CaMnCo10 (space group P6/mmm)
functional: PET-OMat-S (machine-learned potential)
volume: 13.2 Å3/atom

CrFeNi2 (space group P4mm)
functional: MEAM (force field)
volume: 11.5 Å3/atom

GaInN2 (space group P3m1)
functional: PET-OMAD-S (machine-learned potential)
volume: 13.4 Å3/atom

LaCrGe3 (space group P63/mmc), alternating spin-up and spin-down (10-10) planes
functional: PBE
volume: 19.3 Å3/atom
expt.: LaCrGe3 (P63/mmc): volume 19.20 Å³/atom (295 K, diffraction)

face-centered cubic Pd
functional: GFN1-xTB (tight binding)
volume: 15.8 Å3/atom
expt.: volume 14.71 Å³/atom (diffraction)

Mn3O2F4 (space group Pmn21)
functional: PET-OMat-S (machine-learned potential)
volume: 12.1 Å3/atom

wurtzite AlP
functional: PBE
volume: 20.9 Å3/atom

NaLiTi2O4 (space group C2/m), (001) biaxial strain, ε = -1%
functional: PBEsol
volume: 9.6 Å3/atom

HgCd2Te3 (space group P3m1)
functional: PET-OMat-S (machine-learned potential)
volume: 36.6 Å3/atom

Zn2Sn2P3As (space group C2)
functional: PBEsol
volume: 22.9 Å3/atom

LaFeO3 (space group Pm-3m)
functional: PET-OMat-S (machine-learned potential)
volume: 12.4 Å3/atom
expt.: LaFeO3 (Pnma): volume 12.14 Å³/atom (275 K, diffraction)

PtHgPb (space group Imma)
functional: LDA
volume: 21.3 Å3/atom

SiO2 (space group Ima2)
functional: non-SCC DFTB (tight binding)
volume: 16.8 Å3/atom
expt.: SiO2 (P3221): volume 12.57 Å³/atom (diffraction)

calcite-type CoCO3, +3% uniaxial deformation along [0001]
functional: r2SCAN
volume: 9.4 Å3/atom
expt.: unstrained CoCO3 (R-3c): volume 9.39 Å³/atom (diffraction)

W3NbS4Te4 (space group Pm)
functional: PBE+D3(BJ)
volume: 21.6 Å3/atom

MgHgCl4 (space group P-4m2)
functional: PBE+D3(BJ)
volume: 26.6 Å3/atom

wurtzite-derived ZnSiN2, -2% uniaxial deformation along [010]
functional: CHGNet 0.3.0 (machine-learned potential)
volume: 10.5 Å3/atom

BN (space group P63/mmc), optimized from the NiAs prototype
functional: LDA
volume: 5.2 Å3/atom
expt.: BN (F-43m): volume 5.91 Å³/atom (diffraction)

Zn4S2SeTe (space group Pmm2), (010) biaxial strain, ε = -1%
functional: MACE-MPA-0 (machine-learned potential)
volume: 23.0 Å3/atom

HfZr2Se6 (space group C2/m)
functional: PBE+D3(BJ)
volume: 24.3 Å3/atom

Sc3PS7 (space group R3m), external pressure of 4 GPa
functional: PBE
volume: 22.0 Å3/atom

ZnMg3O4 (space group P4mm)
functional: PBE+D3(BJ)
volume: 14.5 Å3/atom

hexagonal diamond Si
functional: r2SCAN
volume: 20.2 Å3/atom
expt.: Si (Fd-3m): volume 20.02 Å³/atom (298 K, diffraction)

ScI2 (space group Fm-3m)
functional: PBE
volume: 33.5 Å3/atom

HfSnO4 (space group R-3m)
functional: PBEsol
volume: 10.8 Å3/atom

L10 NiCu (space group P4/mmm)
functional: r2SCAN
volume: 10.9 Å3/atom

In6GaAs7 (space group R3m), (0001) biaxial strain, ε = +1%
functional: PET-MAD-S 1.6 (machine-learned potential)
volume: 28.0 Å3/atom

YNdO3 (space group P3m1)
functional: PBE
volume: 14.6 Å3/atom

MoSSe (space group P-6m2)
functional: LDA
volume: 18.1 Å3/atom

YLuO3 (space group P3m1), (0001) biaxial strain, ε = +1.2%
functional: revTPSS
volume: 13.1 Å3/atom

Mn5NiSnGe (space group Amm2)
functional: MACE-MPA-0 (machine-learned potential)
volume: 13.3 Å3/atom

ZrVTi2Ge2Si6 (space group C2)
functional: PET-OMat-S (machine-learned potential)
volume: 14.9 Å3/atom